Calculated properties

compound & space group & case & theory & remark & result & expt. \\
\hline
Mn3Ga4 & R-3m & (10-11) face, 10.6 Å slab & HSE06 hybrid DFT & - & workfunction 4.17 eV & - \\
Zn2In3 & P4/mbm & (101) face, 12.6 Å slab & DFT (PBEsol) & - & workfunction 4.04 eV & - \\
Ta6AlGe & Pm-3 & - & r2SCAN meta-GGA & - & length of lattice vector a 5.164 angstrom & - \\
La2CrNiO6 & R-3 & - & AM05 & - & net magnetic moment μ 0.40 Bohr magnetons per atom & - \\
WMoGeSi3 & P4/mmm & Fe substituting for W (next to 2 Ge and 8 Si), 1 in 8 & r2SCAN meta-GGA & - & energy of substitution 1.34 eV & - \\
Ba2Sr2Ge2AsSe7 & P1 & middle pair & HSE06 hybrid DFT & - & calculated width of the largest electronic gap close to E_F 1.397 eV; calculated E_gap (HOMO-LUMO) 1.397 eV & - \\
TeAsI & P21/m & sheet, 4 layers & r²SCAN+D3(BJ) & - & conduction band minimum below the vacuum level 4.46 eV & - \\
chalcopyrite InGaSb2 & - & (110) face, 8.9 Å slab & r²SCAN+rVV10 & doubtful: it includes the strain energy of another functional's geometry & specific surface energy 0.60 J m⁻² & - \\
Ge7Sb & R3m & - & r2SCAN meta-GGA & - & density ρ 6.362 g/cm3; average nearest-neighbour interatomic distance 2.721 angstrom; length of lattice vector a 7.766 angstrom; c 9.449 angstrom; mean separation ⟨d⟩ between antimony and its 3 closest neighbors 2.736 angstrom; mean separation ⟨d⟩ between germanium and its 3 closest neighbors 2.722 angstrom & - \\
Ti3Ta2Ge3 & P63/mcm & neutral Ge vacancy, 32-atom cell, from the pure elements & LAK & doubtful: it includes the strain energy of another functional's geometry & formation energy 3.30 eV & - \\
ScHfTe4 & P2/m & sheet, 3 layers & vdW-DF-cx & - & workfunction 5.59 eV & - \\
Li2VF6 & P42/mnm & neutral Li self-interstitial, 36 atoms per supercell & HSE06 hybrid DFT & doubtful & calculated width of the largest electronic gap close to E_F 2.458 eV & - \\
BaAuAl6 & P4/mmm & - & r²SCAN+SOC & - & density of states within about 0.4 eV of the Fermi energy 0.240 states/eV per atom & - \\
LaZrNi2Ge2 & P-3m1 & (11-20) face, 8.3 Å slab & DFT (PBEsol) & - & density of states within about 0.2 eV of the Fermi energy 0.816 states/eV per atom & - \\
Sr3Cu2Sn7 & P2/m & neutral Cu vacancy, 24-atom cell, from the pure elements & optB88-vdW & doubtful: it includes the strain energy of another functional's geometry & formation energy -0.07 eV & - \\
Ti3Fe5RuGe3 & Imm2 & - & BEEF-vdW & doubtful: the gap is so narrow that the bands may be crossed or inverted & calculated electronic band gap 0.10 eV & - \\
CaSn2Bi2 & Cmcm & neutral Bi self-interstitial, 30 atoms per supercell & r2SCAN meta-GGA & - & max. displacement of host atoms 3.480 angstrom & - \\
InAl3As3Sb & R3m & - & DFT (PBEsol) & - & elastic stiffness c13 34.21 GPa; elastic stiffness c33 120.5 GPa; elastic stiffness c44 28.33 GPa; ν_H 0.277; Vickers hardness H_V from an empirical formula 4.896 GPa; aggregate compressional wave velocity V_P 4.908 km s⁻¹ & - \\
rhombohedral BaTiO3 & - & - & HSE06 hybrid DFT & doubtful: two programs disagree under PBEsol & polycrystalline shear modulus in the Voigt-Reuss-Hill approximation 47.25 GPa; VRH Young's modulus 123.8 GPa; ν_H 0.310; aggregate compressional wave velocity V_P 5.352 km s⁻¹; S-wave velocity of the polycrystalline material 2.809 km s⁻¹; elastic Debye temperature θ_D 398.5 K & BaTiO3 (P4mm): shear modulus = 38 GPa (ceramic, 298 K, about 99% dense, ultrasonic), Young's modulus = 110 GPa (ceramic, poled), Poisson's ratio = 0.3 (ceramic, approximate value), longitudinal speed of sound = 5.64 km/s, transverse speed of sound = 3.03 km/s (293 K, sample density 5.5 g/cm3) \\
VNbO4 & Cmm2 & - & r²SCAN+SOC & - & net magnetic moment μ 0.32 Bohr magnetons per atom & - \\
rhombohedral perovskite LaAlO3 & - & Al-site Ru, 1/8 substitution & r2SCAN meta-GGA & doubtful: the run may have ended in a false, metastable or unconverged electronic or spin state & calculated width of the largest electronic gap close to E_F 2.276 eV; calculated E_gap (HOMO-LUMO) 0.000 eV & undoped LaAlO3 (R-3c): band gap = 5.6 eV (single crystal, optical measurement) \\
Ga4SeS3 & C2/m & sheet, 2 layers & HSE06+D3 & - & calculated lowest direct band-gap energy E_dir 2.922 eV & - \\
NbCoAl & Amm2 & neutral Al-on-Co antisite (site 2 of 3), 36-atom cell & r2SCAN meta-GGA & - & density of states within about 0.4 eV of the Fermi energy 0.812 states/eV per atom & - \\
FeIrB & Fdd2 & - & HSE06 hybrid DFT & doubtful: it includes the strain energy of another functional's geometry & formation energy -0.27 eV/atom & - \\